r2SCAN+rVV10 run on In₃Mo₁₂RbS₇Se₅ (Pm) finished: volume = 21 Å³/atom
r2SCAN+rVV10 run on W3SeF16 (P1) finished: volume = 15 Å³/atom
r2SCAN meta-GGA run on MgTa₂O₆ (magnesium ditantalate) (Pbcn) finished: volume = 11 Å³/atom [measured: MgTa2O6 (P42/mnm): volume = 11.38 Å³/atom (diffraction)]
r2SCAN+rVV10 run on CsAgTe (Pmma), no spin finished: volume = 40 Å³/atom
HSE06 hybrid DFT run on BaGa12O19 (P63mc) finished: volume = 11 Å³/atom
r2SCAN meta-GGA run on MgAs2N4 (R-3) finished: volume = 13 Å³/atom
r2SCAN meta-GGA run on CdGa₃In₅Mg₃S₁₆ (P1) finished: volume = 21 Å³/atom
HSE06 hybrid DFT run on Be₇C₄N₁₄Si₁₁ (Pmc2₁) finished: volume = 9 Å³/atom
HSE06 hybrid DFT run on AgPb3SiSe4Br3 (P63) finished: volume = 31 Å³/atom
r2SCAN+rVV10 run on Sc2NiAl (Fm-3m), no spin finished: volume = 18 Å³/atom
r2SCAN meta-GGA run on CrTi2VN4 (I-4m2) finished: volume = 9 Å³/atom
r2SCAN meta-GGA run on Co₃GaTaTi (P3m1) finished: volume = 13 Å³/atom